Simulation summary

Within MEAM (force field), the (111) surface of Cu3Au-type VPt3 (11.3 Å film) is found to have a surface energy of 2.05 J/m2.
Neutral V_Nb in MoNbS4 (space group P-6m2, no. 187) (under -1.2% of biaxial strain in the (0001) plane, 24-atom cell) was studied in PBE+D3(BJ), where its mean outward shift of the defect site's first shell of neighbours equals 0.013 Å and its largest shift of a host atom equals 0.055 Å.
Within PBEsol, BiYO2Te (space group I4mm, no. 107) is found to have a calculated band gap of 0.92 eV.
When CsCdCl3 (Pm-3m) is measured, the volume is 28.12 Å³/atom (diffraction). cubic perovskite CsCdCl3 was studied in PET-MAD-S 1.6 (machine-learned potential), where its volume equals 29.0 Å³/atom.
Ga_Si (site 4 of 4) in MoSi4C5 (space group P3m1, no. 156) (1 in 16) was studied in GFN1-xTB (tight binding), where its density of states within about 0.4 eV of the Fermi level equals 0.249 states/eV per atom.
In the lab, GaP (F-43m) shows a volume of 20.24 Å³/atom (diffraction). 3C-GaP was studied in PET-MAD-S 1.6+D3(BJ) (machine-learned potential), where its volume equals 19.9 Å³/atom.
The (11-20) surface of Cd3S2Se (space group P-3m1, no. 164) (5.8 Å film) was studied in r2SCAN, where its density of states within about 0.2 eV of the Fermi level equals 0.249 states/eV per atom.
Neutral As_Ru in marcasite-type RuAs2 (space group Pnnm, no. 58) (24-atom cell) was studied in rSCAN, where its calculated gap between filled and empty levels equals 0.000 eV.
TeCrO6 (space group Pm, no. 6) was studied in PBE+D3(BJ), where its mean spacing of the layers equals 4.882 Å.
A two-dimensional structure of HfZrSe2Te2 (space group C2/m, no. 12) (2 layers) was studied in rev-vdW-DF2 (remark: doubtful), where its work function equals 5.05 eV.
The (001) surface of Hf2Ta3 (space group C2/m, no. 12) (8.7 Å film) was studied in LDA, where its surface energy equals 2.47 J/m2.
Within LDA, a sheet of alpha-HgI2 (space group P42/nmc) (2 layers) is found to have an ionization energy of 6.19 eV.